First-principles data

CePd2Al2In6 (space group C2/m) / PBEsol / theoretical energy band gap: 0.00 eV
Mn3N2, (101)-oriented film, thickness ~11 Å, Fe replacing the outermost Mn atoms / HSE03 / theoretical energy band gap: 0.00 eV
cubic Ag3Te (space group No. 221), (111) face, 9.8 Å thin film / HSE06 / theoretical energy band gap: 0.00 eV
monoclinic Cu4NiCo (space group No. 8), (010) face, 3.7 Å thin film / HSE06 / theoretical energy band gap: 0.00 eV
monoclinic CaSr6Ba2 (space group No. 12) / HSE06 / theoretical energy band gap: 0.00 eV
monoclinic Cd5ZnSe3S3 (space group No. 6) / M06-SX / theoretical energy band gap: 1.98 eV
tetragonal RuMnLaP2 (space group No. 119) / HSE06 / theoretical energy band gap: 0.00 eV
hexagonal SnPtMg (space group No. 189), (10-10) face, 17.2 Å thin film / MS-PBEl / theoretical energy band gap: 0.00 eV
monoclinic GaMgAs (space group No. 5), (001) face, 22.5 Å thin film / rMGGAC (remark: doubtful: the cells may differ in a second way, such as a distortion that only some of them made, so their differences needn't come from the stated change) / theoretical energy band gap: 0.77 eV
tetragonal ZrCo2Ge2 (space group No. 139), (100) face, 7.5 Å thin film / HISS+SOC / theoretical energy band gap: 0.00 eV
rhombohedral Ga2Y2Se (space group No. 166), (11-20) face, 4.1 Å thin film / LDA / theoretical energy band gap: 0.00 eV
monoclinic BiInTlLaSe4 (space group No. 10) / GW (G₀W₀@r²SCAN) / theoretical energy band gap: 0.70 eV
CeRuAsO (space group P4/nmm), (101) surface, 3.6 Å film / PBEsol+SOC / theoretical energy band gap: 0.00 eV
trigonal TlYGeBr6 (space group No. 149), (11-20) face, 10.8 Å thin film / mBEEF / theoretical energy band gap: 3.61 eV
orthorhombic Rh3Zr3Hf2 (space group No. 71) / HSEsol / theoretical energy band gap: 0.00 eV
monoclinic Bi5AsSb2Se4Te8 (space group No. 6) / B1WC / theoretical energy band gap: 0.92 eV
tetragonal Al2AuTi (space group No. 123) / r2SCAN / theoretical energy band gap: 0.00 eV
monoclinic Al3Zn6AuAg2La12 (space group No. 12) / r²SCAN+SOC / theoretical energy band gap: 0.00 eV
rhombohedral SiP (space group No. 160), atomically thin sheet, 1-layer slab / rVV10 / theoretical energy band gap: 1.60 eV [lab value: bulk SiP (Cmc21): band gap = 1.71 eV]
tetragonal CdGeN2 (space group No. 122), (110) face, 6.9 Å thin film / HSE06 / theoretical energy band gap: 1.99 eV
trigonal Al3CuPd2 (space group No. 164), (11-20) face, 8.5 Å thin film / r2SCAN / theoretical energy band gap: 0.00 eV
AlTiSiN (space group P63mc), (10-10) surface, 12.3 Å film / SOGGA (remark: doubtful: a label or description may not fit the structure that was computed) / theoretical energy band gap: 0.00 eV
Ca3TaN3 (space group Cmcm), (001) surface, 10.2 Å film / BLYP / theoretical energy band gap: 0.78 eV
BaCu2GaS4 (space group I-42m), (100) surface, 6.3 Å film / r2SCAN / theoretical energy band gap: 0.00 eV